| crystal | space group | system | method | remark | result | experiment |
|---|---|---|---|---|---|---|
| yttrium gallium nitride YGaN2 | P3m1, #156 | (0001)-plane biaxial strain: -3% | DFT-PBE | - | volume 14.7 Å³ per atom | - |
| Mg3Be intermetallic | P6_3/mmc, #194 | - | DFT-PBE | - | E_f 0.25 eV atom⁻¹ | - |
| CsCl-type AgY | - | - | PET-OMAD-S (machine-learned potential) | - | G_Hill 27.64 GPa; Young's modulus E in the Hill approximation 72.98 GPa; elastic stiffness c11 92.86 GPa; elastic stiffness c12 55.16 GPa; elastic stiffness c44 35.72 GPa; highest Γ-point phonon frequency of the simulation cell 155.8 cm⁻¹ | C11 = 102.4 GPa (300 K, experiment quoted from Morris et al. 2004), C12 = 54 GPa (300 K, experiment quoted from Morris et al. 2004), C44 = 37.2 GPa (300 K, experiment quoted from Morris et al. 2004) |
| InAl2P3 | I-4m2 | - | GFN1-xTB (tight binding) | - | volume 23.1 Å³ per atom | - |
| zinc-blende SiGe | F-43m, #216 | - | GFN1-xTB (tight binding) | - | volume 23.1 Å³ per atom | - |
| sodium indate | R-3m, #166 | - | DFT (LDA) | - | theoretical Eg (direct) 0.845 eV | NaInO2 (rhombohedral delafossite, R-3m): band gap = 3.9 eV (powder, diffuse reflectance spectroscopy) |
| gallium indium phosphide Ga2InP3 | I-4m2, #119 | - | DFT-PBE | - | theoretical E_gap 1.22 eV | - |
| wurtzite indium(III) nitride | P6_3mc, #186 | (0001)-plane biaxial strain: +2.4% | GFN1-xTB (tight binding) | - | volume 17.9 Å³ per atom | unstrained InN (P63mc): volume = 15.39 Å³/atom (diffraction) |
| rock-salt calcium sulphide | Fm-3m, #225 | P = 3 GPa | PET-OMAD-S (machine-learned potential) | without LO-TO splitting | highest Γ-point phonon frequency 253 cm⁻¹ | CaS (Fm-3m) at ambient pressure: highest zone-centre phonon = 229 cm⁻¹ (single crystal, infrared reflection) |
| CdCl2 | R-3m | - | PBE+D3(BJ) | - | volume 25.0 Å³ per atom | volume = 24.94 Å³/atom (diffraction) |
| SnIn2 | Fm-3m | - | DFT-PBEsol | - | volume 30.0 Å³ per atom | - |
| ZnMgSSe | P3m1, #156 | P = 1.5 GPa | DFT (LDA) | - | theoretical Eg (direct) 1.581 eV | - |
| RuAgPt2 | P3m1 | - | DFT-r2SCAN | - | incompressibility 219 GPa | - |
| CaSi2Ge2 | P-3m1, #164 | lattice fixed to that of CaAl2Ge2 | DFT-PBE | - | density of states within about 0.2 eV of the Fermi energy 0.307 states/eV per atom | - |
| B3 zinc(II) oxide | - | -1.2% [110] uniaxial strain | DFT-PBEsol | - | ν (Hill average) 0.381; longitudinal sound velocity vl (polycrystalline) 5.897 km/s; transverse acoustic velocity vT in polycrystalline form 2.583 km/s; Debye temperature from elastic constants 382.1 K | unstrained ZnO (P63mc): Poisson's ratio = 0.36 (polycrystal, 298 K); unstrained ZnO (wurtzite, P63mc): transverse speed of sound = 2945 m/s, Debye temperature = 416 K (extrapolated to 0 K); unstrained ZnO (zincite, P63mc): longitudinal speed of sound = 6.4 km/s |
| luzonite Ga3AlAs4 | P-43m, #215 | - | DFT-PBEsol | - | ρ 4.889 g/cm3; mean nearest-neighbour distance 2.454 Å; unit-cell parameter a 5.667 Å; average distance from Ga to its 4 nearest neighbors 2.454 Å; average distance from Al to its 4 nearest neighbors 2.454 Å | - |